crystal; symmetry; case; theory; remark; theoretical energy band gap [eV]; experimental value
CdAg2SiS4; Pc; -; hybrid DFT (HSE06); -; 2.56; CdAg2SiS4 (Pmn21): band gap 2.56 eV (powder, diffuse reflectance)
Ca15SnGe16O48; Cm; start: r²SCAN; GW (G0W0@r2SCAN); -; 2.77; -
SnZnCu2TeSe3; Cm; -; hybrid DFT (HSE06); -; 0.50; -
SnZnNa2O4; P2/m; -; r2SCAN+rVV10; -; 2.26; -
hcp Tb; P6_3/mmc; no spin; r2SCAN+D4; 4f levels left out; 0.00; Tb (P63/mmc): band gap 0 eV (a metal, no gap)
K3AlO3; C2/m; -; an optimally tuned hybrid; -; 6.31; -
Sn2Pt3Sb4; Pm; -; DFT (r2SCAN); -; 0.00; -
SnAl4O7; Pmn2_1; -; DFT (r2SCAN); -; 3.97; -
Mg15Th; P-6m2; -; DFT (r2SCAN); -; 0.00; -
CdAg2SiSe2S2; C2; -; hybrid DFT (HSE06); -; 1.72; -
Ni3Bi2S2; I213; -; HSE06 with spin-orbit coupling; -; 0.00; Ni3Bi2S2 (C2/m): band gap 0 eV (a metal, no gap)
orthorhombic Sb2S3; -; -; G0W0 with spin-orbit coupling; -; 1.86; band gap 1.7 eV (orthorhombic stibnite, single crystal, optical absorption)
Ta13Hf2Ba2O32; R-3; no spin; DFT (r2SCAN); -; 0.00; -
Bi3LaO4Br4; C2/m; -; hybrid DFT (HSE06); -; 3.89; -
AlHg2AgTe4; I-42m; -; hybrid DFT (HSE06); -; 0.92; -
HgAgS; P2_1/c; -; DD-r2SCANH with spin-orbit coupling; -; 1.74; -